At the GGA-PBEsol level, LiNbO3 [P21/c] (-1.5% uniaxial strain along [010]) shows a volume of 11.9 Å³ per atom. Measurements on unstrained LiNbO3 (R3c) find a volume of 10.62 Å³/atom (293 K, diffraction).
According to GGA-PBE, ZrMg3 [Pm-3m] (remark: doubtful) has a volume of 22.1 Å³ per atom.
According to GGA-PBEsol, NiAs-type PtSn [P63/mmc] (-3% uniaxial strain along [11-20], other dimensions held) (remark: without LO-TO splitting) has a highest zone-center phonon of 196 cm⁻¹.
At the RPBE level, LiInO2 [I41/amd] (-1.2% biaxial strain in the (001) plane) shows an electron effective mass of 0.26 electron masses.
At the GGA-PBE level, germanium-I shows a volume of 24.2 Å³ per atom. As measured, it has a volume of 22.63 Å³/atom (298 K, diffraction).
At the GFN1-xTB (tight binding) level, GeSi11 [Cm] (+2.4% biaxial strain parallel to (001)) shows an electron effective mass of 0.38 electron masses.
At the GGA-PBE level, Zn5Ge [R32] (+0.75% biaxial strain parallel to (0001)) shows a volume of 17.0 Å³ per atom.
According to LDA, Mg2SnSiO6 [R3] (uniaxial strain ∥ [0001]: -3%) (remark: doubtful) has a hole mass (harmonic mean over directions) of 2.250 m_e.
At the PET-OMAD-S (machine-learned potential) level, PbGe7 [P3m1] shows a formation energy of 0.11 eV per atom.
According to PBE+D3, rocksalt aluminum nitride (+2% [111] uniaxial strain, lateral dimensions fixed) (remark: without LO-TO splitting) has a highest zone-center phonon of 441 cm⁻¹. Experimentally, AlN (F-43m) has a highest zone-centre phonon of 646 cm⁻¹ (film, infrared spectroscopic ellipsometry).
At the r²SCAN level, zincblende cadmium selenide shows a bulk modulus of 52 GPa. Measurements on CdSe (wurtzite, P63mc) find a bulk modulus of 53 GPa.
According to SevenNet-0 (machine-learned potential), NiCu [Pm-3m] has an energy relative to the P4/nmm structure of 41.49 meV/atom.
At the EAM (force field) level, PtCu2Al3 [P4/mmm] shows an elastic constant C11 of 61.77 GPa, an elastic constant C12 of 99.08 GPa, an elastic constant C13 of 86.12 GPa, an elastic constant C33 of 181.8 GPa and an elastic constant C44 of 42.83 GPa.
At the GGA-PBEsol level, Li2TaNbO6 [R3] (uniaxial strain ∥ [11-20]: -2.4%) shows a lattice constant a of 5.126 Å, a lattice constant c of 13.88 Å, a density of 6.143 g/cm³, a mean distance to the nearest neighbour of 1.918 Å, a shortest distance from Ta to its first shell of neighbours of 1.894 Å and a longest distance from Ta to its first shell of neighbours of 2.112 Å.
According to GGA-PBEsol, VMn [Pm-3m] has a bulk modulus of 265 GPa.
At the LDA level, ZnIn2SiO6 [I4/m] (remark: doubtful) shows a hole mass (harmonic mean over directions) of 1.365 m_e.
At the r²SCAN level, rocksalt niobium nitride shows a density of states within about 0.2 eV of the Fermi level of 0.433 states/eV per atom and a mean Fermi velocity of 8.988 10⁵ m/s.
At the MACE-MPA-0 (machine-learned potential) level, InGa2AlS6 [R3] shows an elastic constant C44 of 16.37 GPa.
At the PET-MAD-S 1.6 (machine-learned potential) level, NiCu2 [I4/mmm] (+1.6% biaxial strain parallel to (001)) shows a volume of 11.1 Å³ per atom.
According to GGA-PBE, NaYC2O6 [C2] (+1.6% uniaxial strain along [100], other dimensions held) (remark: doubtful) has an electron effective mass of 2.16 electron masses.
According to GFN1-xTB (tight binding), AlB3N2As2 [Cm] has a lowest optical phonon at the zone centre (negative if imaginary) of -59.75 cm⁻¹.
At the PET-MAD-S 1.6 (machine-learned potential) level, KScF4 [I-4m2] (remark: without LO-TO splitting) shows a highest zone-center phonon of 581 cm⁻¹.
According to revTPSS, TaWCr2P4 [Amm2] has a density of states within about 0.2 eV of the Fermi level of 0.412 states/eV per atom.
At the PET-MAD-S 1.6 (machine-learned potential) level, IrPt3Si4 [Pm] (+2.4% biaxial strain parallel to (010)) shows an energy relative to the unstrained cell of 14.47 meV/atom and a mean in-plane stress, positive in tension of 6.279 GPa.
According to Stillinger-Weber (force field), HgCd3S2Te2 [P3m1] has a shear modulus (Hill average) of 23.20 GPa, a Young's modulus (Hill average) of 60.29 GPa, an elastic constant C11 of 79.72 GPa, an elastic constant C12 of 35.34 GPa, an elastic constant C13 of 32.66 GPa and an elastic constant C33 of 90.16 GPa.
According to r²SCAN, CdPt7 [Fm-3m] (remark: doubtful: it includes the strain energy of another functional's geometry) has a formation energy of -0.14 eV per atom.
At the GGA-PBEsol level, PdCuSnBi [Pmm2] shows a density of states within about 0.2 eV of the Fermi level of 0.473 states/eV per atom.
According to GGA-PBEsol, HfZr2NbO8 [Pmm2] (+1% biaxial strain parallel to (001)) has a lattice constant a of 3.600 Å, a lattice constant b of 3.600 Å, a lattice constant c of 10.17 Å, a density of 7.331 g/cm³, a mean distance to the nearest neighbour of 2.072 Å and a shortest distance from Hf to its first shell of neighbours of 2.071 Å.
At the GGA-PBEsol level, hexagonal cadmium telluride (+1% biaxial strain parallel to (0001)) shows a lattice constant a of 4.631 Å, a lattice constant c of 7.462 Å, a density of 5.751 g/cm³, a mean distance to the nearest neighbour of 2.820 Å, a shortest distance from Te to its first shell of neighbours of 2.820 Å and a longest distance from Te to its first shell of neighbours of 2.825 Å. In the lab, unstrained CdTe (P63mc) shows a = 4.57, c = 7.47 Å. In the lab, unstrained CdTe (wurtzite, P63mc) shows a density of 5.9 g/cm³ (300 K).
At the GGA-PBEsol level, HfWO5 [I4mm] (remark: doubtful) shows a hole mass (harmonic mean over directions) of 1.558 m_e.
According to GGA-PBE, GaAlPSb [I2_12_12_1] (+5.4% [100]/[001] shear strain) has a calculated smallest direct gap of 0.298 eV.
According to GGA-PBEsol, a freestanding sheet of SnSb2Te4 (biaxial in-plane strain ε = +1.5%) has an energy relative to the unstrained cell of 3.199 meV/atom and a mean in-plane stress, positive in tension of 1.472 N/m.